{"formula": "HfSi2", "sg": "Immm, no. 71", "xc": "DFT (LDA)", "E_form [eV per atom]": -0.4}
{"formula": "Ga3B3N5As", "sg": "P3m1, no. 156", "xc": "rev-vdW-DF2", "N(E) within ~0.4 eV of E_F [states/eV per atom]": 0.117}
{"formula": "Cd2AsBr", "sg": "P-6m2, no. 187", "case": "fixed Cd2AsI cell", "xc": "DFT (r2SCAN)", "N(E) within ~0.2 eV of E_F [states/eV per atom]": 0.196, "average band velocity magnitude at E_F [10⁵ m/s]": 3.781}
{"formula": "cubic ZnTe", "case": "+1% biaxial strain parallel to (110)", "xc": "DFT-PBEsol", "remark": "doubtful", "static k value": 12, "experiment": "unstrained ZnTe (sphalerite, F-43m): static permittivity = 9.67"}
{"formula": "ordered InTe0.375Se0.375S0.25", "sg": "P3m1, no. 156", "xc": "PBE+D3(BJ)", "volume per atom [A^3/atom]": 31}
{"formula": "CsB2C6", "sg": "Amm2, no. 38", "case": "uniaxial strain ε = -1.6% along [010]", "xc": "PET-OMat-S (machine-learned potential)", "volume per atom [A^3/atom]": 16}
{"formula": "PtCoNi2B2", "sg": "Fmm2", "xc": "MACE-MPA-0 (machine-learned potential)", "lowest zone-center optical phonon frequency (negative if imaginary) [cm^-1]": 82.17}
{"formula": "NbSi3C2Ge2", "sg": "P3m1", "case": "at 4 GPa", "xc": "PW91", "calculated energy gap [eV]": 0.0}
{"formula": "W4GeSi7", "sg": "Amm2", "case": "at 8 GPa", "xc": "SCAN", "N(E) within ~0.4 eV of E_F [states/eV per atom]": 0.093}
{"formula": "BiSbSTe2", "sg": "R3m, no. 160", "xc": "DFT-PBEsol", "lattice parameter a [Å]": 4.226, "lattice parameter c [Å]": 27.58, "density [g/cm³]": 7.218, "average distance from each atom to its closest neighbor [Å]": 2.940}
{"formula": "Co4NiRuCu2", "sg": "P2/m, no. 10", "xc": "DFT-PBE", "net spin moment [μB per atom]": 0.9}
{"formula": "La2Au4AgSn", "sg": "R-3m, no. 166", "xc": "MACE-MPA-0 (machine-learned potential)", "volume per atom [A^3/atom]": 24}
{"formula": "ordered Sc0.8Al0.1Ga0.1N", "sg": "R-3m, no. 166", "xc": "DFT-PBE", "calculated energy gap [eV]": 0.2}
{"formula": "Fe9CoPtPd", "sg": "Pm, no. 6", "xc": "DFT-PBEsol", "lattice parameter a [Å]": 5.005, "lattice constant b [Å]": 4.025, "lattice parameter c [Å]": 7.146, "density [g/cm³]": 9.960, "average distance from each atom to its closest neighbor [Å]": 2.457, "lattice angle β of the conventional cell [°]": 92.08}
{"formula": "Ba2TiPbO6", "sg": "Amm2, no. 38", "xc": "LAK", "remark": "doubtful: it includes the strain energy of another functional's geometry", "E_form [eV per atom]": -2.7}
{"formula": "zincblende Si0.5Ge0.5", "xc": "DFT-PBE", "ΔE (vs. R-3m phase) [meV/atom]": 8.11}
{"formula": "ordered BaZr0.5Ti0.5O3", "sg": "P4mm, no. 99", "xc": "BLYP", "calculated energy gap [eV]": 2.5, "experiment": "BaZr0.5Ti0.5O3 (alloy, Pm-3m): band gap = 3.3 eV (diffuse reflectance)"}
{"formula": "Pb2Au3Sb3O8", "sg": "R32, no. 155", "xc": "TPSS", "remark": "doubtful: it includes the strain energy of another functional's geometry", "E_form [eV per atom]": -0.6}
{"formula": "MoReS4", "case": "nanosheet", "xc": "DFT (r2SCAN)", "remark": "without LO-TO splitting", "top zone-centre optical mode [cm^-1]": 423}
{"formula": "low quartz (SiO2)", "xc": "DFT-PBEsol", "remark": "doubtful: it includes the strain energy of another functional's geometry", "E_form [eV per atom]": -2.8, "experiment": "formation enthalpy = -910.6 kJ/mol (298.15 K, CODATA key value)"}
{"formula": "YCo6Ge6", "sg": "Cmcm, no. 63", "xc": "DFT-PBE", "net spin moment [μB per atom]": 0.0}
{"formula": "MnZn5O6", "sg": "P3m1, no. 156", "xc": "PET-OMat-S (machine-learned potential)", "remark": "without LO-TO splitting", "top zone-centre optical mode [cm^-1]": 524}
{"formula": "NaH", "sg": "Fm-3m, no. 225", "xc": "MACE-MPA-0 (machine-learned potential)", "polycrystalline longitudinal elastic wave velocity v_l [km/s]": 5.699, "transverse elastic wave velocity in the polycrystal [km/s]": 3.446, "Debye temperature Θ_D from the average sound velocity [K]": 466.6}
{"formula": "HfNiSi", "sg": "F-43m, no. 216", "xc": "rSCAN", "volume per atom [A^3/atom]": 16}
{"formula": "MgZn2Se3", "sg": "Imm2", "case": "+4.5% uniaxial strain along [001]", "xc": "RPBE", "m_h* (harmonic average over directions) [m₀]": 0.322, "elastic strain energy [meV/atom]": 6.468, "uniaxial stress (tension positive) [GPa]": 1.905}
{"formula": "Ca2SnO4", "sg": "Pbam, no. 55", "case": "fixed Ca2PbO4 cell", "xc": "BLYP", "electron effective mass m* [m₀]": 0.37}
{"formula": "Pt3In3Sn2", "sg": "Pmm2, no. 25", "case": "-0.5% biaxial strain parallel to (100)", "xc": "DFT-PBE", "remark": "doubtful: the k-mesh, or the interpolation on it, may be too coarse", "volume per atom [A^3/atom]": 23}
{"formula": "GeHf2O6", "sg": "C222", "case": "+1.5% biaxial strain in the (100) plane", "xc": "DFT-PBE", "distance from Ge to its farthest first-shell neighbor [Å]": 1.762, "strain perpendicular to the (100) plane [%]": -2.056}
{"formula": "cubic diamond (C)", "case": "+2.4% biaxial strain parallel to (001)", "xc": "DFT-PBE", "lowest zone-center optical phonon frequency (negative if imaginary) [cm^-1]": 1246}
{"formula": "Sr2CaGa3Sn3H3", "sg": "R3, no. 146", "xc": "DFT-PBE", "volume per atom [A^3/atom]": 22}
{"formula": "GeSi3O8", "sg": "P3", "case": "+0.8% uniaxial strain along [0001]", "xc": "HSE06+D3(BJ)", "calculated lowest direct band-gap energy E_dir [eV]": 6.656}
{"formula": "ordered W0.5Mo0.5PI", "sg": "Pmc2_1, no. 26", "xc": "rev-vdW-DF2", "volume per atom [A^3/atom]": 22}